DFT results

Crystal	Space group	Case	Method	Remark	Result	lab value
AlCoHf	P31m	neutral hafnium-on-aluminum antisite defect, 27-atom supercell, referenced to the pure elements	MS-PBEl	doubtful: it includes the strain energy of another functional's geometry	formation energy E_f 1.07 eV	-
Ag2CaS2(11-20) surface	P-3m1	slab thickness = 8.3 Å	LDA	-	ionisation energy 4.98 eV	-
Sn4CoFe3La4N4	I-42m	-	MACE-MPA-0 (machine-learned potential)	-	bulk elastic modulus 88 GPa	-
CsAsF4	C2	-	r²SCAN	-	cell volume per atom 21.3 Å3/atom	CsAsF4 (P21): volume 21.10 Å³/atom (diffraction)